Calculated properties

LDA gives fluorite-type CoSi2 an atomic volume of 12.3 Å³ per atom. Measurements on CoSi2 (Fm-3m) find a volume of 12.87 Å³/atom (diffraction).
r2SCAN gives AlB3Sb4 (P-43m, #215) an atomic volume of 21.0 Å³ per atom.
PBE+U gives SrCoF5 (C2/c) an atomic volume of 16.3 Å³ per atom.
PET-OMat-S (machine-learned potential) gives ordered Al0.5Ga0.5As (F-43m, #216) an atomic volume of 23.7 Å³ per atom.
EAM (force field) gives CuPt2Co5 (P3m1, #156) ((0001) plane strained biaxially by +1.5%) an atomic volume of 12.2 Å³ per atom.
LDA predicts that BNO4 (I-4, #82) has an atomic volume of 7.8 Å³ per atom.
MACE-MPA-0 (machine-learned potential) gives Sn2InCu3Ag2 (Pm, #6) (-1% axial strain in the [010] direction) an atomic volume of 18.7 Å³ per atom.
PET-MAD-S 1.6 (machine-learned potential) gives NbZr2RuN4 (Cmmm, #65) an atomic volume of 11.2 Å³ per atom.
PBE predicts that BaMnPBi (I4/mmm, #139) (-4.5% axial strain in the [001] direction) (remark: not the ground state) has an atomic volume of 27.2 Å³ per atom.
PBEsol gives ordered Si0.125Ge0.875 (Amm2, #38) an atomic volume of 22.6 Å³ per atom.
SevenNet-l3i5 (machine-learned potential) gives ordered Mg0.6Zn0.4O (C2/m, #12) (+3% axial strain in the [001] direction) an atomic volume of 10.0 Å³ per atom.
PBEsol gives ZrSi2O6 (C222, #21) (-3% axial strain in the [010] direction) an atomic volume of 17.0 Å³ per atom.
Stillinger-Weber (force field) gives HgCd7S6Te2 (P3m1) an atomic volume of 26.9 Å³ per atom.
PET-OMAD-S (machine-learned potential) gives CdZnAsI (R3m) an atomic volume of 30.4 Å³ per atom.
r2SCAN+rVV10 predicts that ordered AlP0.5Sb0.5 (P-4m2, #115) has an atomic volume of 24.5 Å³ per atom.
PBE predicts that ScPO4 (I-4, #82) has an atomic volume of 22.0 Å³ per atom. Experimentally, ScPO4 (I41/amd) has a volume of 10.43 Å³/atom (diffraction).
PET-MAD-S 1.6+D3(BJ) (machine-learned potential) gives ferroelectric LiNbO3 (R3c) (-1.2% uniaxial strain along [0001]) an atomic volume of 10.3 Å³ per atom. As measured, unstrained LiNbO3 (R3c) has a volume of 10.62 Å³/atom (diffraction).
PET-MAD-S 1.6 (machine-learned potential) predicts that smithsonite (ZnCO3) (+0.5% axial strain in the [1-100] direction) has an atomic volume of 9.4 Å³ per atom. Experimentally, unstrained ZnCO3 (R-3c) has a volume of 9.39 Å³/atom (diffraction).
PBEsol gives GaInNAs (P3m1, #156) an atomic volume of 18.6 Å³ per atom.
MACE-MPA-0 (machine-learned potential) gives L10 FePt (P4/mmm, #123) an atomic volume of 14.5 Å³ per atom. In the lab, it shows a volume of 13.70 Å³/atom (diffraction).
SevenNet-l3i5 (machine-learned potential) gives CuBiSe2 (P3m1) an atomic volume of 27.7 Å³ per atom.
PBE+D3 predicts that B1 CdS has an atomic volume of 20.1 Å³ per atom. When CdS (F-43m) is measured, the volume is 24.81 Å³/atom (diffraction).
PBEsol gives rutile-type ZrO2 (P4_2/mnm, #136) an atomic volume of 12.7 Å³ per atom. Experiment gives ZrO2 (P21/c) a volume of 11.74 Å³/atom (diffraction).
PBEsol predicts that In5P2AsN2 (Cm, #8) has an atomic volume of 21.3 Å³ per atom.